DFT results

crystal	symmetry	method	result	measured
orthorhombic BaCl2	Pnma	r2SCAN+rVV10	maximum zone-center phonon frequency without the nonanalytic correction 211 1/cm; dominant Raman peak position (120–400 cm⁻¹ window) 189 1/cm; dS/dΩ of the strongest Raman line within 120–400 cm⁻¹ 20.0 10⁻⁹ per cm and steradian; combined scattering efficiency of all Raman peaks from 120 to 400 cm⁻¹ (longitudinal optical phonons omitted) 91.6 10⁻⁹ per cm and steradian; area of the dominant Raman band in the 120–400 cm⁻¹ window normalised to the whole-spectrum area 14 %	-
Li2MgSn	Fm-3m	r2SCAN	maximum zone-center phonon frequency without the nonanalytic correction 344 1/cm; min. optical phonon freq. 139 1/cm; r.m.s. frequency √⟨ω²⟩ of the vibrational modes 248 1/cm	-
K2TeF6	P-3	r2SCAN	maximum zone-center phonon frequency without the nonanalytic correction 513 1/cm	-
NaWSbO6	R3	r2SCAN	maximum zone-center phonon frequency without the nonanalytic correction 971 1/cm; dominant Raman peak position (120–400 cm⁻¹ window) 208 1/cm; dS/dΩ of the strongest Raman line within 120–400 cm⁻¹ 560.3 10⁻⁹ per cm and steradian; combined scattering efficiency of all Raman peaks from 120 to 400 cm⁻¹ (longitudinal optical phonons omitted) 592.3 10⁻⁹ per cm and steradian; area of the dominant Raman band in the 120–400 cm⁻¹ window normalised to the whole-spectrum area 76 %	-
NaAl(AsO4)F	C2/c	r2SCAN	maximum zone-center phonon frequency without the nonanalytic correction 919 1/cm; dominant Raman peak position (700–1400 cm⁻¹ window) 908 1/cm; dS/dΩ of the strongest Raman line within 700–1400 cm⁻¹ 81.0 10⁻⁹ per cm and steradian; combined scattering efficiency of all Raman peaks from 700 to 1400 cm⁻¹ (longitudinal optical phonons omitted) 126.4 10⁻⁹ per cm and steradian; area of the dominant Raman band in the 700–1400 cm⁻¹ window normalised to the whole-spectrum area 36 %	-
Li9Y	P4/nmm	r2SCAN	maximum zone-center phonon frequency without the nonanalytic correction 338 1/cm; min. optical phonon freq. 29 1/cm; frequency of Y vibrating in phase with its periodic images 94 1/cm	-
Li2AgF3	P-3m1	r2SCAN	maximum zone-center phonon frequency without the nonanalytic correction 588 1/cm; dominant Raman peak position (120–400 cm⁻¹ window) 331 1/cm; dS/dΩ of the strongest Raman line within 120–400 cm⁻¹ 139.2 10⁻⁹ per cm and steradian; combined scattering efficiency of all Raman peaks from 120 to 400 cm⁻¹ (longitudinal optical phonons omitted) 139.4 10⁻⁹ per cm and steradian; area of the dominant Raman band in the 120–400 cm⁻¹ window normalised to the whole-spectrum area 77 %	-
RbNaCoH5	Pmmm	r2SCAN	maximum zone-center phonon frequency without the nonanalytic correction 1815 1/cm; wavenumber of the most intense infrared absorption band 1319 1/cm; relative contribution of the strongest band to the total infrared intensity 57 %; IR intensity of the strongest mode 6378 km/mol per formula unit; volume-normalized sum of all IR mode intensities 108.89 km/mol per Å³	-
KBrF4	I4/mcm	r2SCAN+rVV10	maximum zone-center phonon frequency without the nonanalytic correction 518 1/cm; dominant Raman peak position (120–400 cm⁻¹ window) 130 1/cm; dS/dΩ of the strongest Raman line within 120–400 cm⁻¹ 75.1 10⁻⁹ per cm and steradian; combined scattering efficiency of all Raman peaks from 120 to 400 cm⁻¹ (longitudinal optical phonons omitted) 199.3 10⁻⁹ per cm and steradian; area of the dominant Raman band in the 120–400 cm⁻¹ window normalised to the whole-spectrum area 16 %	highest zone-centre phonon = 530 cm⁻¹ (Raman spectroscopy)
Li2CaY4Cu3	P4/mmm	r2SCAN	maximum zone-center phonon frequency without the nonanalytic correction 314 1/cm; min. optical phonon freq. 38 1/cm; frequency of Ca vibrating in phase with its periodic images 98 1/cm	-
BaHfV2O8	C2/m	r2SCAN	maximum zone-center phonon frequency without the nonanalytic correction 970 1/cm; dominant Raman peak position (700–1400 cm⁻¹ window) 939 1/cm; dS/dΩ of the strongest Raman line within 700–1400 cm⁻¹ 238.8 10⁻⁹ per cm and steradian; combined scattering efficiency of all Raman peaks from 700 to 1400 cm⁻¹ (longitudinal optical phonons omitted) 409.0 10⁻⁹ per cm and steradian; area of the dominant Raman band in the 700–1400 cm⁻¹ window normalised to the whole-spectrum area 27 %	-
PbZrO3	R-3	r2SCAN	maximum zone-center phonon frequency without the nonanalytic correction 654 1/cm; dominant Raman peak position (120–400 cm⁻¹ window) 304 1/cm; dS/dΩ of the strongest Raman line within 120–400 cm⁻¹ 175.3 10⁻⁹ per cm and steradian; combined scattering efficiency of all Raman peaks from 120 to 400 cm⁻¹ (longitudinal optical phonons omitted) 249.5 10⁻⁹ per cm and steradian; area of the dominant Raman band in the 120–400 cm⁻¹ window normalised to the whole-spectrum area 12 %	-
PaNi4InH	F-43m	r2SCAN	maximum zone-center phonon frequency without the nonanalytic correction 1264 1/cm; min. optical phonon freq. 53 1/cm; frequency of H vibrating in phase with its periodic images 1253 1/cm	-
inverse perovskite LiSrH3	-	r2SCAN+rVV10	maximum zone-center phonon frequency without the nonanalytic correction 1108 1/cm; wavenumber of the most intense infrared absorption band 638 1/cm; relative contribution of the strongest band to the total infrared intensity 85 %; IR intensity of the strongest mode 8086 km/mol per formula unit; volume-normalized sum of all IR mode intensities 176.33 km/mol per Å³	-
hexagonal La2O2S	-	r2SCAN+rVV10	maximum zone-center phonon frequency without the nonanalytic correction 411 1/cm; dominant Raman peak position (120–400 cm⁻¹ window) 350 1/cm; dS/dΩ of the strongest Raman line within 120–400 cm⁻¹ 274.6 10⁻⁹ per cm and steradian; combined scattering efficiency of all Raman peaks from 120 to 400 cm⁻¹ (longitudinal optical phonons omitted) 467.5 10⁻⁹ per cm and steradian; area of the dominant Raman band in the 120–400 cm⁻¹ window normalised to the whole-spectrum area 51 %	-
LiRuCuSi	P4_2/mmc	r2SCAN	maximum zone-center phonon frequency without the nonanalytic correction 553 1/cm; min. optical phonon freq. 148 1/cm; r.m.s. frequency √⟨ω²⟩ of the vibrational modes 316 1/cm	-
Li2SrTl3	P6/mmm	r2SCAN	maximum zone-center phonon frequency without the nonanalytic correction 361 1/cm; min. optical phonon freq. -21 1/cm	-
LuTcB4	P6/mmm	r2SCAN	maximum zone-center phonon frequency without the nonanalytic correction 710 1/cm; min. optical phonon freq. 142 1/cm; r.m.s. frequency √⟨ω²⟩ of the vibrational modes 434 1/cm	-
KAu(SH)2	C2	r2SCAN+rVV10	maximum zone-center phonon frequency without the nonanalytic correction 2452 1/cm; dominant Raman peak position (120–400 cm⁻¹ window) 287 1/cm; dS/dΩ of the strongest Raman line within 120–400 cm⁻¹ 266.3 10⁻⁹ per cm and steradian; combined scattering efficiency of all Raman peaks from 120 to 400 cm⁻¹ (longitudinal optical phonons omitted) 660.1 10⁻⁹ per cm and steradian; area of the dominant Raman band in the 120–400 cm⁻¹ window normalised to the whole-spectrum area 7 %	-
CsRb(N3)2	P4/nbm	r2SCAN	maximum zone-center phonon frequency without the nonanalytic correction 2103 1/cm; dS/dΩ of the strongest Raman line within 120–400 cm⁻¹ 516.5 10⁻⁹ per cm and steradian; combined scattering efficiency of all Raman peaks from 120 to 400 cm⁻¹ (longitudinal optical phonons omitted) 1026.3 10⁻⁹ per cm and steradian; area of the dominant Raman band in the 120–400 cm⁻¹ window normalised to the whole-spectrum area 42 %	-
YbCl2	Pnnm	r2SCAN+rVV10	maximum zone-center phonon frequency without the nonanalytic correction 259 1/cm; ν (strongest Raman line) 230 1/cm; Raman scattering efficiency of the strongest peak above 50 cm⁻¹ 132.4 10⁻⁹ per cm and steradian; combined scattering efficiency of all Raman peaks above 50 cm⁻¹ (longitudinal optical phonons omitted) 478.2 10⁻⁹ per cm and steradian; area fraction of the most intense Raman band among all bands above 50 cm⁻¹ (excluding longitudinal modes) 28 %	-
LaAu4	I4/mmm	r2SCAN	maximum zone-center phonon frequency without the nonanalytic correction 166 1/cm; min. optical phonon freq. 23 1/cm; frequency of La vibrating in phase with its periodic images 96 1/cm	-
LiSi8	P-6m2	r2SCAN	maximum zone-center phonon frequency without the nonanalytic correction 491 1/cm; min. optical phonon freq. 99 1/cm; r.m.s. frequency √⟨ω²⟩ of the vibrational modes 332 1/cm	-
matlockite-type PbBrF	-	r2SCAN+rVV10	maximum zone-center phonon frequency without the nonanalytic correction 275 1/cm; dominant Raman peak position (120–400 cm⁻¹ window) 121 1/cm; dS/dΩ of the strongest Raman line within 120–400 cm⁻¹ 136.4 10⁻⁹ per cm and steradian; combined scattering efficiency of all Raman peaks from 120 to 400 cm⁻¹ (longitudinal optical phonons omitted) 232.5 10⁻⁹ per cm and steradian; area of the dominant Raman band in the 120–400 cm⁻¹ window normalised to the whole-spectrum area 27 %	-